DFT results

Compound  Space group  measured  Method  Remark  Result
GdZrO4  No. 2  -  DFT-r2SCAN  the magnetic order is undecided  largest atomic moment 6.84 μB; magnetisation 0.31 T; lead of parallel spins over the best other order -1 meV per magnetic atom
Mg7Zn2Fe21O39N  No. 1  -  DFT-r2SCAN  -  largest atomic moment 3.92 μB; magnetisation 1.01 T; lead of parallel spins over the best other order -166 meV per magnetic atom
Ba2Sb2Te5  No. 139  -  DFT-r2SCAN  -  largest atomic moment 0.25 μB; magnetisation 0.00 T; size of the spin polarisation at Fermi level 0.00 %; lead of parallel spins over the best other order -13 meV per magnetic atom
Cr2InAs3  No. 1  -  r2SCAN+rVV10  the magnetic order is undecided  largest atomic moment 2.95 μB; magnetisation 0.00 T; size of the spin polarisation at Fermi level 20 %; lead of parallel spins over the best other order -28 meV per magnetic atom
Mn2W2O9  No. 15  -  DFT-r2SCAN  -  largest atomic moment 3.14 μB; magnetisation 0.00 T; lead of parallel spins over the best other order -83 meV per magnetic atom
BaCo2RuO5  No. 1  -  r2SCAN+U  -  largest atomic moment 2.37 μB; magnetisation 0.05 T; size of the spin polarisation at Fermi level 10 %
LiNi3Fe3O8  R-3m  -  DFT-r2SCAN  -  largest atomic moment 3.78 μB; magnetisation 0.25 T; lead of parallel spins over the best other order -218.5 meV per magnetic atom
V3Se5  No. 11  -  r2SCAN+rVV10  -  largest atomic moment 1.94 μB; magnetisation 0.36 T
FePd2Cd  No. 123  -  DFT-r2SCAN  -  largest atomic moment 3.40 μB; magnetisation 0.00 T; size of the spin polarisation at Fermi level 0.00 %; lead of parallel spins over the best other order -46 meV per magnetic atom
Mn2IrO6  No. 14  -  r2SCAN+U  -  largest atomic moment 2.58 μB; magnetisation 0.00 T; lead of parallel spins over the best other order -13 meV per magnetic atom
BaMnSbSe4  No. 14  -  DFT-r2SCAN  -  largest atomic moment 3.65 μB; magnetisation 0.00 T; lead of parallel spins over the best other order -36 meV per magnetic atom
Ag2CuO(SeO3)  P-1  -  r2SCAN+rVV10  -  largest atomic moment 0.59 μB; magnetisation 0.00 T; lead of parallel spins over the best other order -55 meV per magnetic atom
CuV4O10  No. 5  -  DFT-r2SCAN  the magnetic order is undecided  largest atomic moment 0.28 μB; magnetisation 0.06 T; size of the spin polarisation at Fermi level 100 %; lead of parallel spins over the best other order 0.1 meV per magnetic atom
Y3Fe4Ni2Ge6  No. 139  -  DFT-PBEsol  -  largest atomic moment 1.03 μB; magnetisation 0.00 T; size of the spin polarisation at Fermi level 0.00 %; lead of parallel spins over the best other order -6 meV per magnetic atom
Fe3GaO6  P-1  -  r2SCAN+U  -  largest atomic moment 3.96 μB; magnetisation 0.00 T; lead of parallel spins over the best other order -177 meV per magnetic atom
CoHfSnO6  No. 2  -  r2SCAN+U+rVV10  -  largest atomic moment 1.04 μB; magnetisation 0.00 T; lead of parallel spins over the best other order -13 meV per magnetic atom
HgFeO3  No. 167  -  DFT-r2SCAN  the magnetic order is undecided  largest atomic moment 3.17 μB; magnetisation 0.85 T; size of the spin polarisation at Fermi level 100 %; lead of parallel spins over the best other order 3 meV per magnetic atom
Ag5TiS4  No. 2  -  r2SCAN+rVV10  the magnetic order is undecided  largest atomic moment 0.42 μB; magnetisation 0.03 T; size of the spin polarisation at Fermi level 96 %; lead of parallel spins over the best other order 0.0 meV per magnetic atom
W3O8  C2/m  -  r2SCAN+U  -  largest atomic moment 0.85 μB; magnetisation 0.00 T; lead of parallel spins over the best other order -30 meV per magnetic atom
CrVO4  No. 31  CrVO4 (Cmcm): ordered moment 2.1 μB (powder, for Cr, 4.2 K, low-resolution neutron diffraction)  r2SCAN+U  -  largest atomic moment 2.35 μB; magnetisation 0.59 T
BiScIrO6  No. 150  -  r2SCAN+rVV10  -  largest atomic moment 0.95 μB; lead of parallel spins over the best other order -90 meV per magnetic atom
MoTcBr7  C2/m  -  r2SCAN+rVV10  -  largest atomic moment 1.21 μB; magnetisation 0.00 T; lead of parallel spins over the best other order -90 meV per magnetic atom
Sc2ZrFe3Ge3  No. 62  -  DFT-r2SCAN  the magnetic order is undecided  largest atomic moment 2.74 μB; magnetisation 0.57 T; size of the spin polarisation at Fermi level 34 %; lead of parallel spins over the best other order -1 meV per magnetic atom
NiHf2O6  No. 2  -  r2SCAN+U  -  largest atomic moment 1.12 μB; magnetisation 0.00 T; lead of parallel spins over the best other order -28 meV per magnetic atom